tetragonal ordered HgS₀.₇₅Se₀.₂₅ [I4/mmm] / AM05 / average volume per atom: 21.2 A^3/atom
hexagonal LaTlO₃ [P6₃/mmc] / SevenNet-0 (machine-learned potential) / average volume per atom: 16.9 A^3/atom
BaPdAlSi2 [I4mm] / DFT-LDA / average volume per atom: 19.8 A^3/atom
monoclinic Y₂HfN₂ [C2/m] / r2SCAN+D3(BJ) / average volume per atom: 16.5 A^3/atom
trigonal In₆P₂AsSb₃ [P3m1] / r2SCAN+rVV10 / average volume per atom: 30.4 A^3/atom
tetragonal PoAlGaS₄ [I4̄] / PET-MAD-S 1.6 (machine-learned potential) / average volume per atom: 24.5 A^3/atom
antiperovskite Sr₃SnO [Pm3̄m] / revPBE0 / average volume per atom: 27.8 A^3/atom
tetragonal MgVSi [P4/nmm], at 4 GPa / DFT-LDA / average volume per atom: 15.1 A^3/atom
tetragonal NdRuAsO [P4/nmm] / HSE06 hybrid DFT / average volume per atom: 17.5 A^3/atom
monoclinic BeCdZnTe₂Se [C2] / GGA-PBEsol / average volume per atom: 25.8 A^3/atom
monoclinic Ti₁₀CdIn [C2/m], -2% uniaxial strain along [100] / optPBE-vdW / average volume per atom: 17.8 A^3/atom
tetragonal YGaOSe₂ [P4/nmm] / MACE-MPA-0 (machine-learned potential) / average volume per atom: 19.8 A^3/atom
tetragonal NiTa₇ [P4/mmm] / r2SCAN+rVV10 / average volume per atom: 16.9 A^3/atom
tetragonal Sr₂MnSnO₆ [I4/m], -1.2% biaxial strain in the (001) plane / GGA-PBEsol / average volume per atom: 11.8 A^3/atom
tetragonal MgCuZn₂ [I4/mmm] / HSE06 hybrid DFT / average volume per atom: 15.0 A^3/atom
CdSe [Fm-3m], at 0.5 GPa / r2SCAN meta-GGA / average volume per atom: 22.9 A^3/atom [experiment: CdSe (P63mc) at ambient pressure: volume 28.05 Å³/atom (diffraction)]
trigonal V₆N [P3̄1m] / GGA-PBEsol / average volume per atom: 12.1 A^3/atom
tetragonal WPd₃Cu₂ [P4/mmm] / GGA-PBEsol / average volume per atom: 13.6 A^3/atom
orthorhombic ZrNi₅ [Cmmm] / OFR2 / average volume per atom: 11.9 A^3/atom
hexagonal NaAcSbH [P6̄m2], +2% uniaxial strain along [0001] / SevenNet-l3i5+D3(BJ) (machine-learned potential) / average volume per atom: 22.7 A^3/atom
CrB-type NbB / rev-vdW-DF2 / average volume per atom: 11.5 A^3/atom [experiment: volume 11.39 Å³/atom (diffraction)]
Rh3Ag2Sb [P-3m1], -1.2% biaxial strain in the (0001) plane / PET-OMAD-S (machine-learned potential) / average volume per atom: 15.2 A^3/atom
trigonal SbGa₃N₂As₂ [P3m1] / HSE06 hybrid DFT / average volume per atom: 17.0 A^3/atom
rutile NbO₂ [P4₂/mnm] / r2SCAN meta-GGA / average volume per atom: 11.8 A^3/atom [experiment: NbO2 (I41/a): volume 11.68 Å³/atom (diffraction)]